Computed values

| formula | symmetry | system | functional | remark | result | measured |
|---|---|---|---|---|---|---|
| NiCu5 | P-3m1, trigonal | (11-20) surface plane, d_slab = 3.8 Å | DFT-HSE06 | - | spin polarization ratio near the Fermi energy -6.28 %; largest on-site spin moment 0.897 Bohr magnetons | - |
| Ca5Ir3O12 | P-62m, hexagonal | Mn_{Ir}, on 1 of 6 sublattice sites | vdW-DF-cx | - | spin polarization ratio near the Fermi energy 4.79 %; net μ_spin per cell 1.265 Bohr magnetons; largest on-site spin moment 2.680 Bohr magnetons | - |
| YbCo2 | Fd-3m | - | DFT-PBEsol | - | spin polarization ratio near the Fermi energy -59.98 %; largest on-site spin moment 1.367 Bohr magnetons | - |
| Mg7TiH16 | Fm-3m, cubic | neutral Ti_{i}, 24-atom host supercell | BLYP | doubtful | spin polarization ratio near the Fermi energy 13.17 % | - |
| tetragonal spinel MnV2O4 | I4_1/amd, tetragonal | - | PBEsol+U | not the ground state | spin polarization ratio near the Fermi energy 99.99 %; largest on-site spin moment 4.569 Bohr magnetons | MnV2O4 (Fd-3m): ordered moment = 4.2 μB (for Mn, roughly, at 5 K, by neutron diffraction, on a powder) |
| U2Ni2In | P4/mbm, tetragonal | - | DFT-HSE06 | doubtful: the average over energy may be far from the value at the Fermi level itself, and can even change the other way | spin polarization ratio near the Fermi energy 10.21 % | - |
| CrMn2Ni | P4/mmm, tetragonal | W_{Cr}, on 1 of 8 sublattice sites | DFT-r2SCAN | doubtful: the average over energy may be far from the value at the Fermi level itself, and can even change the other way | spin polarization ratio near the Fermi energy -7.76 % | - |
| Ti2Co3Ni | R-3m, rhombohedral | Ta_{Ti}, on 1 of 8 sublattice sites | HSEsol | - | spin polarization ratio near the Fermi energy -19.27 %; net μ_spin per cell 10.07 Bohr magnetons; largest on-site spin moment 1.909 Bohr magnetons | - |
| Pd4Cu | I4/mmm, tetragonal | Ni_{Cu}, on 1 of 5 sublattice sites | DFT-r2SCAN | - | spin polarization ratio near the Fermi energy -32.77 %; net μ_spin per cell 7.285 Bohr magnetons; largest on-site spin moment 1.163 Bohr magnetons | - |
| RhCu2 | P-3m1 | Fe substituting for Rh, 1 in 9 | DFT (LDA) | doubtful | spin polarization ratio near the Fermi energy -6.40 %; net μ_spin per cell 2.877 Bohr magnetons | - |
| Fe4Al3Si | P4/mmm | (110) surface, 4.0 Å film | DFT-r2SCAN | doubtful | spin polarization ratio near the Fermi energy -51.80 % | - |
| CrIr3 | Pm-3m, cubic | (111) surface plane, d_slab = 6.5 Å | DFT-HSE06 | doubtful | spin polarization ratio near the Fermi energy 33.57 % | - |
| Co2Si (dicobalt silicide) | Pnma, orthorhombic | (110) surface plane, d_slab = 4.4 Å | DFT-r2SCAN | - | spin polarization ratio near the Fermi energy -15.36 %; largest on-site spin moment 1.543 Bohr magnetons | - |
| FeSb2O6 | P4_2/mnm, tetragonal | (100) surface plane, d_slab = 7.0 Å | DFT-PBEsol | doubtful | spin polarization ratio near the Fermi energy -51.62 % | - |
| Mn5Si3-type pentavanadium trisilicide | - | Ti_{V} (15-fold site), on 1 of 20 sublattice sites | r²SCAN+rVV10 | doubtful: the cells may be in different spin or electronic states, so their differences needn't come from the stated change | spin polarization ratio near the Fermi energy -1.28 %; net μ_spin per cell 0.358 Bohr magnetons; largest on-site spin moment 0.958 Bohr magnetons | - |
| bcc elemental chromium | - | Mn_{Cr}, on 1 of 32 sublattice sites | DFT-r2SCAN | doubtful | spin polarization ratio near the Fermi energy 20.43 %; net μ_spin per cell 0.609 Bohr magnetons; largest on-site spin moment 3.336 Bohr magnetons | - |
| Rh2PtNi | P4/mmm, tetragonal | Ir_{Pt}, on 1 of 8 sublattice sites | DFT-r2SCAN | doubtful: the average over energy may be far from the value at the Fermi level itself, and can even change the other way | spin polarization ratio near the Fermi energy -32.64 % | - |
| TaCrAlC | P6_3mc, hexagonal | (10-10) surface plane, d_slab = 5.1 Å | DFT-r2SCAN | doubtful | spin polarization ratio near the Fermi energy -2.57 % | - |
| PdF2-type cobaltous fluoride | - | - | DFT-r2SCAN | not the ground state | spin polarization ratio near the Fermi energy -100 %; largest on-site spin moment 2.703 Bohr magnetons | CoF2 (P42/mnm): ordered moment = 2.57 μB (for Co, at a low temperature) |
| TbScGe | I4/mmm | - | DFT-PBEsol | - | spin polarization ratio near the Fermi energy -65.68 %; largest on-site spin moment 6.006 Bohr magnetons | - |
| Sr2NiCuSb2 | P-6m2, hexagonal | Co_{Ni}, on 1 of 4 sublattice sites | AM05 | - | spin polarization ratio near the Fermi energy -22.95 %; net μ_spin per cell 1.482 Bohr magnetons; largest on-site spin moment 1.286 Bohr magnetons | - |
| Ru2RhCo3Al6 | P1, triclinic | Ga_{Co} (site 1 of 3), on 1 of 9 sublattice sites | TASK | - | spin polarization ratio near the Fermi energy 2.57 %; net μ_spin per cell 1.216 Bohr magnetons; largest on-site spin moment 0.574 Bohr magnetons | - |
| LaSnO | - | thin (100)-oriented layer, around 10 Å in thickness, indices relative to the ordered structure's axes, outermost La exchanged for Gd | PBEsol+U | - | spin polarization ratio near the Fermi energy -0.28 %; largest on-site spin moment 6.892 Bohr magnetons | - |
| HfNi6Si4 | P-6m2, hexagonal | neutral Ni_{Si} (9-fold site), 33-atom host supercell | DFT-PBEsol | - | spin polarization ratio near the Fermi energy -6.07 %; net μ_spin per cell 0.337 Bohr magnetons; largest on-site spin moment 0.281 Bohr magnetons | - |